Q: What does PBEsol give for Hf6NiGa2 (P-62m) (-1.5% uniaxial strain along [0001], other dimensions held) (remark: doubtful)?
A: The strain energy per atom is 2.882 meV atom⁻¹.

Task: estimate the r2SCAN result for SrIrRhO6 (P-31m, no. 162).
Answer: formation enthalpy -1.37 eV/atom

Task: estimate the PET-OMat-S (machine-learned potential) result for Mn2Co4GeSb (P4/mmm, no. 123).
Answer: compression modulus 173 GPa

When LiO2 (Pnnm) is measured, the volume is 9.61 Å³/atom (diffraction).
Q: What does r2SCAN give for LiO2 (Pnnm, no. 58)?
A: The V/N is 8.4 Å3/atom.

Q: What does r2SCAN+D3(BJ) give for Pt5PdS12 (C2/m) (+1.6% uniaxial strain along [100], other dimensions held)?
A: The conduction-band effective mass is 0.34 m_e.

Experiment gives FeCo (phase not stated) a band gap of 0 eV (metallic, no gap).
Q: What does PBEsol+SOC give for FeCo (R-3m)?
A: The theoretical band gap E_g is 0.00 eV.

Q: What does PBEsol give for TiV2Ta3Ge3 (Amm2, no. 38) (+6.75% shear, axes [001] and [100])?
A: The theoretical band gap E_g is 0.00 eV.

Task: estimate the r2SCAN result for V6RuPd (Pm-3).
Answer: formation enthalpy -0.24 eV/atom

Task: estimate the SevenNet-l3i5 (machine-learned potential) result for RuIrNi4Si6 (Pmm2, no. 25).
Answer: lowest zone-center optical phonon frequency (negative if imaginary) 43.08 cm⁻¹

Task: estimate the HSE06 result for Rb3ErV2O8 (P-3m1) (remark: not the ground state).
Answer: maximum spin magnetic moment on a single atom 2.957 Bohr magnetons

Q: What does HSE06 give for TiRuRhAl (F-43m, no. 216) (-2.4% isotropic strain within the (110) plane)?
A: The strain energy per atom is 27.11 meV atom⁻¹ and the average of the two in-plane principal stresses (tension taken as positive) is -13.19 GPa.

Q: What does r2SCAN give for CsO2Cl (Cmcm, no. 63) (-3% isotropic strain within the (100) plane)?
A: The V/N is 22.3 Å3/atom.

Q: What does PET-OMat-S (machine-learned potential) give for CsHg2AlTe4 (I222)?
A: The formation enthalpy is -0.49 eV/atom.

Q: What does MACE-MPA-0 (machine-learned potential) give for NiSn2 (I4/mcm, no. 140)?
A: The compression modulus is 91 GPa.

Q: What does SOGGA give for ordered YAs0.5Sb0.5 (P3m1, no. 156)?
A: The DOS within ~0.4 eV of E_F is 0.211 states/eV per atom.

Task: estimate the PET-OMat-S (machine-learned potential) result for Ni2AuCuIn2 (P-6m2, no. 187) (remark: without LO-TO splitting).
Answer: top zone-centre optical mode 209 cm⁻¹

Q: What does HSE06 give for Rb2CoF4 (I4/mmm, no. 139) (in the ferromagnetic phase)?
A: The maximum spin magnetic moment on a single atom is 2.777 Bohr magnetons.

Task: estimate the r2SCAN+D3(BJ) result for C2N4O4Te3 (C2/c, no. 15).
Answer: D_calc 3.833 g/cc, nearest-neighbor distance averaged over all atoms 1.515 Å, lattice parameter along the a axis 14.13 Å, cell parameter along the b axis 9.108 Å, c-axis length 8.749 Å and conventional-cell β 125.8 °

Q: What does r2SCAN+rVV10 give for Mn2CoS2O4 (Cm, no. 8)?
A: The DOS within ~0.2 eV of E_F is 0.262 states/eV per atom and the maximum spin magnetic moment on a single atom is 2.738 Bohr magnetons.

Q: What does LDA give for 1T-MnTe2?
A: The MCA energy density (+ easy axis, − easy plane) is 1.272 MJ/m³, the orbital moment of the most magnetic element is 0.053 Bohr magnetons and the Poisson's ratio (Voigt–Reuss–Hill average) is 0.258.

Q: What does WC give for Mg2CdSnSe4 (Pmm2, no. 25)?
A: The formation enthalpy is -0.89 eV/atom.

Task: estimate the r2SCAN result for FeSbSe (P2_1/c, no. 14) (+2.4% isotropic strain within the (001) plane).
Answer: d_max from Fe to its first coordination shell 2.811 Å and lattice strain Δd/d_0 of the (001) planes -0.903 %

Q: What does r2SCAN-L give for SrTlO6I (P312, no. 149)?
A: The conduction-band effective mass is 0.44 m_e.

Experiment gives SrZrO3 (Pnma) a volume of 13.79 Å³/atom (diffraction).
Q: What does rigid-ion Morse (force field) give for SrZrO3 (Cmcm, no. 63)?
A: The V/N is 14.1 Å3/atom.